DFT results

TiSn₂GeO₈ (Cmm2) | r²SCAN | mass per unit volume 6.111 g/cc | avg. NN distance r_NN 1.946 Å | unit-cell edge length a 6.556 Å | cell parameter along the b axis 6.558 Å | lattice parameter c 6.142 Å | mean Ti-site bond distance (CN = 6) 1.971 Å
AuVC₂O₆ (R3̄) | PET-OMat-S (machine-learned potential) | average volume per atom 11.6 Å3/atom
WMoS2Se2 (Pm) | GFN1-xTB (tight binding) | lowest zone-center optical phonon frequency (negative if imaginary) 110.6 cm^-1
CaZnO₂ (P3m1), on the lattice of CdZnO2 | GGA-PBE | computed band gap 1.52 eV
zinc-blende CdTe (F-43m) | GGA-PBEsol (remark: without LO-TO splitting) | highest-frequency Γ mode without LO–TO splitting 143 cm^-1 [experimental value: highest zone-centre phonon = 141 cm⁻¹ (Raman scattering)]
Mg₂SbCl (R3m) | MACE-MPA-0 (machine-learned potential) | lowest zone-center optical phonon frequency (negative if imaginary) 58.16 cm^-1
Mg₂AlNbO₆ (R3), R3 order with 23% unlike pairs | GGA-PBE | average volume per atom 10.5 Å3/atom
Hf3TiO8 (I-42m) | rSCAN (remark: doubtful: it includes the strain energy of another functional's geometry) | formation enthalpy -3.66 eV/atom